First-principles data

* InGaSe2, sheet: PBEsol (remark: doubtful) electron affinity (EA) 3.67 eV
* ordered Sn0.5Ge0.5S, atomically thin sheet: rev-vdW-DF2 electron affinity (EA) 4.01 eV
* (11-20) ferroelectric lithium tantalate surface [R3c], slab thickness = 5.1 Å: rVV10 electron affinity (EA) 2.64 eV
* lead selenite, atomically thin sheet: r2SCAN electron affinity (EA) 1.86 eV
* TiGe2O6 [C2], (001) surface, 5.9 Å film: optB88-vdW electron affinity (EA) 5.29 eV
* (11-20) ordered Mg0.5Zn0.5O surface [R-3m], slab thickness = 6.0 Å: PBEsol electron affinity (EA) 4.02 eV
* (010) ZnMg2O3 surface [Immm], slab thickness = 4.3 Å: PBE0@PBE electron affinity (EA) 2.19 eV
* (11-20) wurtzite gallium antimonide surface [P6_3mc], slab thickness = 4.3 Å: revPBE+D3(BJ) electron affinity (EA) 3.65 eV [expt.: GaSb (cubic, F-43m): electron affinity = 4.06 eV (300 K)]
* CaAl2Si2-type BaCd2As2 [P-3m1], (10-11) surface, 3.5 Å film: PBE electron affinity (EA) 3.03 eV
* (100) BaCsI3 surface [Pnma], slab thickness = 9.1 Å: HSE06@PBE electron affinity (EA) 2.01 eV
* alpha-tin monoxide [P4/nmm], atomically thin sheet, 2 ML: PBE+D3(BJ) electron affinity (EA) 3.49 eV [expt.: SnO (P4/nmm): electron affinity = 3.8 eV (printed film about 4 nm thick, UPS)]
* (11-20) thallium antimony telluride surface [R-3m], slab thickness = 11.2 Å: HSE06 electron affinity (EA) 4.24 eV
* silver chloride, thin film exposing the (001) face, ca. 11 Å thick: vdW-DF-cx electron affinity (EA) 4.50 eV
* ε-indium monoselenide, atomically thin sheet, 3 ML: PBE+D3(BJ) electron affinity (EA) 4.70 eV [expt.: InSe (layered, R3m): electron affinity = 4.45 eV (few layers)]
* 2H-molybdenum ditelluride, atomically thin sheet, 3 ML: rVV10 electron affinity (EA) 4.09 eV [expt.: MoTe2 (P63/mmc): electron affinity = 4.14 eV (film, 5.6 nm, UPS valence edge combined with the Tauc gap)]
* (100) Al2GaP3 surface [Imm2], slab thickness = 7.7 Å: BLYP+D3(BJ) electron affinity (EA) 3.80 eV
* (010) CuRbBr3 surface [Pbcn], slab thickness = 18.3 Å: r2SCAN (remark: not the ground state) electron affinity (EA) 4.86 eV
* Sn2AsPCl2 [Pm], sheet, 1 layer: PBEsol+D3(BJ) (remark: doubtful) electron affinity (EA) 4.03 eV
* ordered GaAs0.5Sb0.5, thin film exposing the (11-20) face, approx. thickness: 8 Å, orientation: {110} (parent cubic basis), substitution: P for outermost As: PBEsol electron affinity (EA) 4.04 eV
* (0001) α-quartz germanium dioxide surface, slab thickness = 9.6 Å: LDA electron affinity (EA) 5.23 eV
* (100) HgGeSe2 surface [Pmn2_1], slab thickness = 3.9 Å: PBEsol electron affinity (EA) 5.28 eV
* (11-20) ordered Hg0.5Zn0.5Se surface [P3m1], slab thickness = 8.3 Å: PBEsol electron affinity (EA) 4.41 eV
* (100) zinc metastannate surface [C2/m], slab thickness = 10.4 Å: PBE electron affinity (EA) 5.16 eV
* (010) ordered Ge0.5Si0.5O2 surface [P2_1/c], slab thickness = 6.6 Å: PBE electron affinity (EA) 5.62 eV
* antimony selenide [Pnma], atomically thin sheet, 3 ML: LDA electron affinity (EA) 4.44 eV [expt.: Sb2Se3 (Pnma): electron affinity = 4.15 eV]
* (110) MgAgAs-type PtTiGe surface, slab thickness = 10.4 Å: WC electron affinity (EA) 4.18 eV
* (100) ordered Si0.5Ge0.5 surface [Pmma], slab thickness 5.9 Å, H-passivated: PBE electron affinity (EA) 3.17 eV
* (11-20) wurtzite boron nitride surface, slab thickness = 3.8 Å: PBE electron affinity (EA) 3.91 eV [expt.: BN (cubic, F-43m): electron affinity = -0.3 eV]
* (100) Sr2Li2CTe surface [Pmn2_1], slab thickness = 8.2 Å: PBE+D3(BJ) electron affinity (EA) 2.01 eV
* (010) Ga3PAsSb surface [Cm], slab thickness = 6.2 Å: PBE electron affinity (EA) 4.68 eV
* (010) Ge5Si surface [Imm2], slab thickness 6.0 Å, H-passivated: LDA electron affinity (EA) 3.52 eV
* (11-20) ordered Cd0.5Zn0.5Se surface [P3m1], slab thickness = 8.4 Å: PBE electron affinity (EA) 4.14 eV